DFT results

1T-HfTe2, 0.5 GPa by r²SCAN+D3(BJ) → mean density of states in a window of roughly ±0.2 eV centred on EF 0.175 states/eV per atom, mean carrier speed at the Fermi energy 3.774 10⁵ m/s
rhombohedral HgGa4P4Te in No. 160, (0001) biaxial strain, ε = -2.4% by r²SCAN+rVV10 → mean density of states in a window of roughly ±0.2 eV centred on EF 0.111 states/eV per atom, E(ε) − E(0) 13.18 meV/atom, mean in-plane stress σ∥ (positive = tensile) -3.958 GPa
hexagonal Rh in No. 194, (0001) biaxial strain, ε = +1% by r2SCAN → mean density of states in a window of roughly ±0.2 eV centred on EF 1.483 states/eV per atom, mean carrier speed at the Fermi energy 4.152 10⁵ m/s, ħω_p (directional average) 8.082 eV, ab-plane unscreened plasma frequency 8.006 eV, intraband plasma frequency ωp (E ∥ c) 8.234 eV, direction-averaged ρλ 4.045 10⁻¹⁶ Ω m² [measured: Rh (Fm-3m): product of resistivity and mean free path 4.5 10⁻¹⁶ Ω m² (film, by Fuchs' model, Fuchs-Sondheimer fit of resistivity against thickness); unstrained Rh (Fm-3m): plasma energy 4.16 eV (from infrared Drude fit, optical), plasma energy 5.19 eV (from infrared Drude fit, optical)]
Sc2HfTe4 in Cmmm, +2% biaxial strain in the (001) plane, other dimensions held by r2SCAN → mean density of states in a window of roughly ±0.2 eV centred on EF 0.635 states/eV per atom, E(ε) − E(0) 8.238 meV/atom, mean in-plane stress σ∥ (positive = tensile) 2.205 GPa